formula, space group, case, functional, remark, result, observed
Hg2CdS3, Cc, -, r²SCAN, -, magnetic moment per atom 0.00 μB/atom, -
VO2(M1), -, -, Boltzmann equation in r²SCAN+U, without scattering by spins, "ratio of the largest to the smallest principal lattice thermal conductivity at 300 K in r2SCAN with a Hubbard U correction 1.3; smallest eigenvalue of the κ_lat tensor (r2SCAN+U, T = 300 K) 4.73 W/m·K; average lattice thermal conductivity at 300 K from the Boltzmann transport equation with r2SCAN+U 5.35 W/m·K", "thermal conductivity 3.5 W/(m K) (polycrystal, 99% dense, 295 K, laser flash)"
IrZr, No. 63, -, r²SCAN, -, V/N 18.3 Å3/atom, IrZr (Pm-3m): volume 18.26 Å³/atom (diffraction)
MoVCrO7, No. 2, "temperature: 300, grain: 50", "Boltzmann equation in PET-OMat, on a structure that the potential relaxed and DFT didn't", without scattering by spins, "average phonon thermal conductivity at 300 K from Boltzmann transport with an ML potential 2.94 W/m·K; lattice thermal conductivity along the most conductive direction at 300 K from the Boltzmann transport equation with a machine-learned potential 4.05 W/m·K; κL along the lowest-κ direction at 300 K (MLIP, BTE) 2.10 W/m·K; κL,max/κL,min at 300 K (MLIP, BTE) 1.93; mean lattice contribution to the thermal conductivity at 300 K with all elements monoisotopic (Boltzmann equation, machine-learnt potential) 2.96 W/m·K; phonon thermal conductivity along a at 300 K from the BTE with MLIP force constants 3.88 W/m·K", -
Tl2CS3, No. 15, -, HSE, -, magnetic moment per atom 0.00 μB/atom, -
Hg2CuTe3, No. 44, (011) facet, r²SCAN+rVV10, -, surface formation energy 0.35 J/m², -
BaSb2O6, P-31m, temperature: 300, Boltzmann equation in PBEsol, -, "mean κL at 300 K (BTE, PBEsol) 7.17 W/m·K; phonon thermal conductivity κph in the direction where it is lowest, from the Boltzmann equation with the PBEsol functional at 300 K 3.56 W/m·K; ratio of highest to lowest directional lattice thermal conductivity at 300 K from the Boltzmann transport equation with PBEsol 2.52; PBEsol-BTE average phonon linewidth normalized by frequency at 300 K 1.04 %; relative contribution of phonon coherences to the lattice thermal conductivity at 300 K (BTE, PBEsol) 2.85 %", -
Gd4CaO7, No. 2, -, r²SCAN, -, "κ-weighted median phonon MFP (r2SCAN, BTE, 300 K) 39.6 nm; proportion of heat-carrying phonon scattering due to four-phonon interactions in an r2SCAN BTE calculation at 300 K 6.5 %; lattice thermal conductivity enhancement on isotopic purification at 300 K (r2SCAN) 0.24 %", -
arsenopyrite-type RuSbTe, P21/c, -, r²SCAN, -, ρ_calc 8.70 g/cm^3; decomposition energy (negative if stable) 18 meV/atom; atomisation energy per atom 4.06 eV atom⁻¹, "density 8.87 g/cm³ (arsenopyrite type, 298 K, X-ray density)"
Ca3GaAs3, Pnma, -, r²SCAN, -, maximum M2 (longitudinal acoustic mode) 45.92 10⁻¹⁵ s³/kg; max. Brillouin FOM (n⁷p²/ρv) 510.2 10⁻⁹ m² s/kg; pressure dependence of the mean index of refraction d⟨n⟩/dP 3.61 10⁻³ per GPa; maximum stress-optic coefficient 23.44 per TPa, -
Sn2Te3, No. 166, -, r²SCAN+rVV10, -, ρ_calc 6.50 g/cm^3; decomposition energy (negative if stable) 0 meV/atom; atomisation energy per atom 3.12 eV atom⁻¹; electronic density of states at the Fermi level N(EF) 0.45 per eV per atom, -
Cu2La3, No. 148, (11-20) facet, r²SCAN, -, surface formation energy 0.86 J/m², -